Simulation summary

Ga2Al2GeO8 [C2/m], uniaxial [010] strain of +0.5% / HSE06@PBE / theoretical bandgap energy 4.84 eV
Sc2YAlN4 [Cm] / GGA-PBEsol / theoretical bandgap energy 0.30 eV
Ga3Al3NP5 [Cm], +3% strain along [010], no Poisson relaxation / GGA-PBEsol (remark: doubtful: the gap is so narrow that the bands may be crossed or inverted) / theoretical bandgap energy 0.05 eV
titanium zirconium oxide Ti3ZrO8 [Pmm2], in the Hf3ZrO8 lattice / HSEsol / theoretical bandgap energy 3.18 eV
Pb4SSeTe2 [Pm] / HSE03 / theoretical bandgap energy 0.88 eV
MgBrI [P3m1], uniaxial [11-20] strain of -1.6% / GW (G0W0@PBE) / theoretical bandgap energy 4.78 eV
platinum silicide PtSi [P2_13], in the CoSi lattice / GGA-PBEsol / theoretical bandgap energy 0.00 eV [experiment: unstrained PtSi (B31, Pnma): band gap = 0 eV (a metal, no gap)]
InTeI [P2_1/c] / PBE+D3(BJ) / theoretical bandgap energy 0.93 eV
hexagonal MoTe2 / LDA / theoretical bandgap energy 0.63 eV [experiment: band gap = 1.0 eV (2H)]
MnNi3 [Pm-3m], -0.8% biaxial strain in the (110) plane / LDA / theoretical bandgap energy 0.00 eV [experiment: unstrained MnNi3 (ordered fcc, Pm-3m): band gap = 0 eV (metallic, no gap)]
niobium vanadium selenide NbV3Se8 [C2/m] / LDA / theoretical bandgap energy 0.00 eV
YLi2B2C [I4/mmm], in the YNi2B2C lattice / AM05 / theoretical bandgap energy 0.00 eV
BaCa2PbO [P4/mmm], -0.5% biaxial strain in the (100) plane / RPBE / theoretical bandgap energy 0.00 eV
In4TeSeS2 [P3m1], under biaxial strain of +3% in the (0001) plane, other dimensions fixed / PBE+D3(BJ) / theoretical bandgap energy 0.24 eV
platinum palladium silicide Pt4Pd2Si3 [Amm2], applied [010]–[100] shear of +2.25% / r²SCAN / theoretical bandgap energy 0.00 eV
WC-type MoP, uniaxial [0001] strain of -2.4% / LDA / theoretical bandgap energy 0.00 eV [experiment: unstrained MoP (P-6m2): band gap = 0 eV (a metal, no gap)]